Task: estimate the DFT-LDA result for ordered Zn0.75Cd0.25S0.5Se0.25Te0.25 in Cm.
Answer: calculated min. direct gap 0.282 eV

Measurements on PbS (Fm-3m) find a smallest direct gap of 0.41 eV (rocksalt, 300 K, direct).
Task: estimate the GW (G0W0@LDA) result for galena (PbS) in Fm-3m.
Answer: calculated min. direct gap 0.925 eV

Q: What does HSEsol give for a two-dimensional (2D) nanosheet of ordered W0.5Mo0.5S2 (+1.5% in-plane biaxial strain)?
A: The calculated min. direct gap is 2.213 eV.

Task: estimate the HSE06@PBE result for K6TaNbO16 in C2 (-1% biaxial strain in the (001) plane).
Answer: calculated min. direct gap 5.342 eV

Task: estimate the PBE0 result for HgMgSe2 in P3m1 (at 1 GPa).
Answer: calculated min. direct gap 1.797 eV

Task: estimate the r²SCAN+rVV10 result for ordered Sn0.5Ge0.5Se in Pm (+1.2% shear, axes [001] and [010]) (remark: doubtful: the gap is so narrow that the bands may be crossed or inverted).
Answer: calculated min. direct gap 0.077 eV

Q: What does HSE06@PBE give for thortveitite-type Cd2As2O7 in C2/m (ε_biax = -0.75% in the (001) plane)?
A: The calculated min. direct gap is 3.644 eV.

When Cd0.5Zn0.5S0.5Se0.5 (wurtzite, P63mc) is measured, the band gap is 2.45 eV (film, 300 K, optical transmission).
Task: estimate the rev-vdW-DF2 result for ordered Cd0.5Zn0.5S0.5Se0.5 in R3m (keeping the HgZnSSe lattice).
Answer: calculated min. direct gap 0.609 eV

Experimentally, unstrained TiO2 (rutile, P42/mnm) has a smallest direct gap of 3.2 eV.
Task: estimate the HSEsol result for rutile TiO2 in P42/mnm (-1% uniaxial strain along [001]).
Answer: calculated min. direct gap 3.296 eV

Task: estimate the hybrid DFT (HSE06) result for CaC2-type CaO2.
Answer: calculated min. direct gap 5.082 eV

As measured, Bi2S1.5Te1.5 (alloy, R-3m) has a band gap of 0.2 eV (ARPES at 10-80 K).
Task: estimate the PBE+D3(BJ) result for ordered Bi2S1.5Te1.5 in R3m.
Answer: calculated min. direct gap 0.296 eV

In experiments on MgO (Fm-3m), the band gap is 7.7 eV (direct, optical).
Task: estimate the DFT (r2SCAN) result for periclase (MgO).
Answer: calculated min. direct gap 5.728 eV

Task: estimate the PBE0@PBE result for Pb3GaPO7 in P6_3mc.
Answer: calculated min. direct gap 4.454 eV

In the lab, ZnO (wurtzite, P63mc) shows a band gap of 3.2 eV.
Task: estimate the hybrid DFT (HSE06) result for rock-salt ZnO.
Answer: calculated min. direct gap 3.731 eV

Q: What does HSE06@PBE give for Zn2InAlO5 in P6_3/mmc?
A: The calculated min. direct gap is 3.502 eV.

Q: What does GW (G0W0@PBE) give for InAl2P3 in P3m1?
A: The calculated min. direct gap is 2.428 eV.